Simulation summary

AlBN2 (space group P-4m2), neutral vacancy on the N sublattice (next to 4 B), supercell of 32 atoms / LAK / calculated widest gap in the density of states around E_F: 1.227 eV / calculated energy gap between occupied and unoccupied states: 0.000 eV
4H-SnS2, Zn-for-Sn substitution, site fraction 1/8 / HSE06 / calculated widest gap in the density of states around E_F: 0.963 eV / calculated energy gap between occupied and unoccupied states: 0.000 eV / M_tot per cell: 2 μ_B / largest local magnetic moment (spin contribution): 0.216 μ_B; vs experimental value: undoped SnS2 (4-layer polytype, P63mc): band gap = 2.22 eV (optical absorption)
gahnite (ZnAl2O4), Ag-for-Zn substitution, site fraction 1/8 / HSE06 / calculated widest gap in the density of states around E_F: 4.019 eV / calculated energy gap between occupied and unoccupied states: 0.961 eV / M_tot per cell: 1 μ_B / largest local magnetic moment (spin contribution): 0.501 μ_B
Ga8P6AsSb (space group Amm2), N substituting for P (site 3 of 3), 5.56% N / SCAN+rVV10 / calculated widest gap in the density of states around E_F: 0.355 eV / calculated energy gap between occupied and unoccupied states: 0.355 eV
Ga8P2As3Sb3 (space group P3m1), neutral Sb antisite on the As site (site 2 of 3), supercell of 48 atoms / r2SCAN0 / calculated widest gap in the density of states around E_F: 0.793 eV / calculated energy gap between occupied and unoccupied states: 0.793 eV
Cs2SiS3 (space group C2/m) / HSE06 / calculated widest gap in the density of states around E_F: 4.047 eV / calculated energy gap between occupied and unoccupied states: 4.047 eV
Ba2LaRuO6 (space group R-3), Ti-for-Ba substitution, site fraction 1/8 / r2SCAN (remark: not the ground state) / calculated widest gap in the density of states around E_F: 0.707 eV / calculated energy gap between occupied and unoccupied states: 0.000 eV
KBr3 (space group R-3m), Cl-for-Br substitution (2-fold site), site fraction 1/24 / DD-RSH-CAM / calculated widest gap in the density of states around E_F: 4.914 eV / calculated energy gap between occupied and unoccupied states: 4.914 eV
K3GeSe3 (space group C2/m), neutral Se vacancy (7-fold site), 28-atom cell / M06-SX / calculated widest gap in the density of states around E_F: 2.174 eV / calculated energy gap between occupied and unoccupied states: 2.174 eV
Zn4P6N12O (space group I-43m), Sb-for-P substitution, site fraction 1/12 / HSE06 / calculated widest gap in the density of states around E_F: 4.272 eV / calculated energy gap between occupied and unoccupied states: 4.272 eV
GaAlTeSe (space group P3m1), neutral Se vacancy (site 1 of 4), 48-atom cell / HSE06+D3(BJ) / calculated widest gap in the density of states around E_F: 0.942 eV / calculated energy gap between occupied and unoccupied states: 0.942 eV
SnGe5Si8 (space group Cm) / HSEsol / calculated widest gap in the density of states around E_F: 0.770 eV / calculated energy gap between occupied and unoccupied states: 0.770 eV